Calculated properties

We ran EAM (force field) on PdNiAg2 in Pmmm (-0.8% biaxial strain in the (010) plane) and found that its volume is 15.1 Å3/atom.
We ran LDA on SnSi2Ge3 in P3m1, No. 156 and found that its formation energy from the elements is 0.07 eV/atom.
When ScB3N4 in Imm2, No. 44 (with the lattice vectors of AlB3N4) is calculated with PBE+D3(BJ), the electronic DOS in a window of about ±0.2 eV centered on the Fermi energy is 0.133 states/eV per atom.
We ran LDA on AlGaO3 in R32, No. 155 (ordered, space group R32, 12% unlike pairs) (remark: doubtful: it includes the strain energy of another functional's geometry) and found that its energy measured from that of the R32 ordering with an unlike-pair fraction of 75% is 0.863 meV/atom.
We ran LDA on NbTaRb2O6 in Fm-3m, No. 225 and found that its volume is 12.8 Å3/atom.
In experiments on unstrained RuSe2 (Pa-3), the optical gap is 1.0 eV (298 K). We ran HSEsol on RuSe2 in Pnnm, No. 58 (with the lattice vectors of FeSe2) and found that its theoretical E_g is 1.27 eV.
When InPGe in P6_3/mmc, No. 194 is calculated with PBEsol, the volume is 20.9 Å3/atom.
In the lab, unstrained In2SrP2 (P63/mmc) shows a = 4.095, c = 17.812 Å (90 K, diffraction). When In2SrP2 in P6_3/mmc, No. 194 (uniaxially strained by -1.5% along [0001]) is calculated with PBEsol, the unit-cell edge length a is 4.107 Å, the cell parameter along the c axis is 17.48 Å, the density ρ is 4.932 g/cc, the average nearest-neighbor distance ⟨d_NN⟩ is 2.700 Å, the smallest first-neighbour distance of strontium is 3.029 Å and the maximum distance from Sr to its first-shell neighbors is 3.029 Å.
When Y2MgTe4 in P-6m2, No. 187 is calculated with MACE-MPA-0 (machine-learned potential) (remark: without LO-TO splitting), the highest phonon wavenumber at q = 0 (without LO–TO splitting) is 251 cm⁻¹.
When Cu2NbTi in Pmm2, No. 25 is calculated with PBE, the density ρ is 7.487 g/cc, the average nearest-neighbor distance ⟨d_NN⟩ is 2.697 Å, the unit-cell edge length a is 2.730 Å, the lattice parameter b is 4.646 Å, the cell parameter along the c axis is 4.683 Å and the average of the 12 shortest interatomic distances from the Nb site is 2.762 Å.
In the lab, CaO (NaCl type, Fm-3m) at ambient pressure shows a smallest direct gap of 6.88 eV (single crystal, 2 K, direct gap at X point). We ran TPSS on rock-salt CaO (under 3 GPa pressure) and found that its theoretical direct gap E_g,dir is 4.124 eV.
When an ultrathin sheet of GeBiSbS4 (uniaxially strained in-plane by +4%, normal to a shortest lattice vector) is calculated with r2SCAN (remark: doubtful: the k-points may have missed a band edge, or a crossing of bands), the ionization potential (IP) is 6.36 eV.
We ran rVV10 on YGe2GaSe5 in P3m1 and found that its formation energy from the elements is -0.71 eV/atom.
When MoWS2Se2 in P-6m2, No. 187 is calculated with PBE, the orientationally averaged effective hole mass (harmonic average) is 0.727 m0.
We ran PBE on SnHfZn2O6 in R3, No. 146 (uniaxially strained by -0.5% along [0001]) and found that its unit-cell edge length a is 5.344 Å, its cell parameter along the c axis is 14.30 Å, its density ρ is 7.379 g/cc, its average nearest-neighbor distance ⟨d_NN⟩ is 2.017 Å, its smallest first-neighbour distance of zinc is 1.993 Å and its maximum distance from Zn to its first-shell neighbors is 2.016 Å.
When SnHfO4 in Cmmm, No. 65 (under 5 GPa pressure) is calculated with PBE, the volume is 12.3 Å3/atom.
When Cu3Au-type Pt3Ti ((110) biaxial strain, ε = +0.5%) is calculated with PET-OMat-S (machine-learned potential), the strain energy per atom is 0.982 meV/atom and the average in-plane stress (tensile positive) is 2.042 GPa.
When ferroelectric orthorhombic ZrO2 ((001) biaxial strain, ε = +1%) is calculated with PBEsol, the maximum distance from O to its first-shell neighbors is 2.271 Å and the out-of-plane strain normal to (001) is -0.627 %.
When NiBaF4 in Cmc2_1, No. 36 (uniaxially strained by -0.75% along [100]) is calculated with vdW-DF, the net spin moment is 0.33 μB per atom.
In experiments on TiO2 (I41/amd), the electron mass is 1 m_e (anatase, approximate). We ran AM05 on anatase (TiO2) and found that its average electron effective mass is 0.56 m0.
When In6ClBr5 in C2/m, No. 12 is calculated with SevenNet-l3i5 (machine-learned potential), the volume is 32.5 Å3/atom.
We ran PBE on AgCsH4SO5 in Cm, No. 8 and found that its average of the 4 shortest interatomic distances from the Ag site is 2.364 Å.
We ran PBE on WTiN2 in R-3m, No. 166 (under 1.5 GPa pressure) and found that its electronic DOS in a window of about ±0.2 eV centered on the Fermi energy is 0.541 states/eV per atom.
We ran PBE on NbBiCl8 in C2/m, No. 12 (remark: doubtful) and found that its orientationally averaged effective hole mass (harmonic average) is 0.556 m0.